Calculated properties

1. rhombohedral Pb₄Sn₃Se₂Te₅ in #160, -0.75% equibiaxial strain in (0001): PET-OMat-S (machine-learned potential) mean atomic volume 32.7 Å3/atom
2. monoclinic YAgSSe in #4, pressure: 2 GPa: r2SCAN mean atomic volume 22.5 Å3/atom
3. tetragonal Pb₂ZrO₄ in #139: LAK mean atomic volume 16.3 Å3/atom
4. tetragonal Ta₃B₂ in #127, -3% equibiaxial strain in (110): SG4 mean atomic volume 11.9 Å3/atom
5. tetragonal Nb₃Pt₅ in #123: PET-OMat-S (machine-learned potential) mean atomic volume 16.3 Å3/atom
6. monoclinic Ba₂SrCdTe₄ in #10: r2SCAN mean atomic volume 38.4 Å3/atom
7. orthorhombic RhSn₂ in #64: r2SCAN mean atomic volume 20.5 Å3/atom; vs experiment: RhSn2 (I4/mcm): volume 19.25 Å³/atom (diffraction)
8. TaGe2 in P6222: r2SCAN mean atomic volume 16.0 Å3/atom; vs experiment: volume 15.79 Å³/atom (diffraction)
9. WGaCl6 in F-43m: vdW-DF3-opt1 mean atomic volume 26.3 Å3/atom
10. monoclinic HfTaNb₄B₈ in #12, +2.25% equibiaxial strain in (001): r2SCAN mean atomic volume 11.0 Å3/atom
11. monoclinic V₃GaO₈ in #8, magnetic ordering: ferromagnetic: PBEsol mean atomic volume 11.2 Å3/atom
12. stannite-type Cu₂HgGeS₄, uniaxial [100] strain of +1%: PBEsol+SOC mean atomic volume 19.4 Å3/atom; vs experiment: unstrained Cu2HgGeS4 (I-42m): volume 19.84 Å³/atom (diffraction)
13. Pb2Zn3Te5 in R3m, at 3 GPa: BEEF-vdW mean atomic volume 33.8 Å3/atom
14. triclinic CH₃F₂NOS in #2, -1% equibiaxial strain in (100): r²SCAN+D4 mean atomic volume 11.0 Å3/atom
15. tetragonal K₅PdAgO₂ in #123: GAM mean atomic volume 31.2 Å3/atom
16. orthorhombic CoAu₂In in #47: LDA mean atomic volume 15.5 Å3/atom
17. Ga2Si2S5O in Cm: PBEsol mean atomic volume 18.0 Å3/atom
18. triclinic C₄H₈N₂O₂Se in #2, -1% equibiaxial strain in (010): r²SCAN+D3(BJ)-ATM mean atomic volume 9.6 Å3/atom
19. orthorhombic TaRuP in #62: PBEsol mean atomic volume 13.8 Å3/atom
20. TiSnPtSe6 in P312, at 4 GPa: rev-vdW-DF2 mean atomic volume 21.5 Å3/atom
21. T′-La₂CuO₄ in #139: HSE06 mean atomic volume 14.3 Å3/atom; vs experiment: La2CuO4 (Cmce): volume 13.58 Å³/atom (diffraction)
22. hexagonal CsScTe₂ in #194: PBEsol mean atomic volume 34.5 Å3/atom
23. tetragonal SnS in #129: rev-vdW-DF2 mean atomic volume 25.1 Å3/atom; vs experiment: SnS (Pnma): volume 24.54 Å³/atom (diffraction)
24. NiAs-type BaO in P63/mmc, at 16 GPa: LDA mean atomic volume 16.7 Å3/atom
25. monoclinic PbCdSn₂TeSe₃ in #5: r2SCAN mean atomic volume 28.1 Å3/atom
26. tetragonal TiIrO₄ in #113: PBEsol mean atomic volume 10.5 Å3/atom
27. orthorhombic BaSnZr₂O₆ in #38: WC mean atomic volume 14.6 Å3/atom
28. tetragonal SnSi₄CGe₄ in #119: r2SCAN mean atomic volume 20.0 Å3/atom
29. monoclinic Na₅AgAs₂S₈ in #6, uniaxial [010] strain of -0.75%: PBEsol mean atomic volume 25.3 Å3/atom
30. monoclinic CrFe₃N₄ in #7: PBEsol mean atomic volume 9.3 Å3/atom
31. B6PBi3Sb2 in P3m1, +2.4% uniaxial strain along [1-100]: r2SCAN mean atomic volume 18.6 Å3/atom
32. cubic TiAl₇ in #225, -1% equibiaxial strain in (001): EAM (force field) mean atomic volume 16.4 Å3/atom